First-principles data

Within DFT (r2SCAN), Pu3Ga [Pm-3m] is found to have a cell volume per atom of 25 Å^3/atom.
La4GaSi3 [Pmm2] was studied in DFT (r2SCAN), where its cell volume per atom equals 27 Å^3/atom.
Within DFT (r2SCAN), ScZr2ZnO [P4/mmm] is found to have a cell volume per atom of 17 Å^3/atom.
KAuS5 [Ibam] was studied in DFT (r2SCAN), where its cell volume per atom equals 26 Å^3/atom. In the lab, KAuS5 (Ibam) shows a volume of 24.59 Å³/atom (diffraction).
Y3Cu2Ga [P-3m1] was studied in DFT (r2SCAN), where its cell volume per atom equals 22 Å^3/atom.
Within DFT (r2SCAN), PuSe [R-3m] is found to have a cell volume per atom of 26 Å^3/atom. As measured, PuSe (Fm-3m) has a volume of 24.05 Å³/atom (diffraction).
Hf7B6CN2 [Cmmm] was studied in DFT (r2SCAN), where its cell volume per atom equals 11 Å^3/atom.
CaMgPd [P-62m] was studied in DFT (r2SCAN), where its cell volume per atom equals 22 Å^3/atom.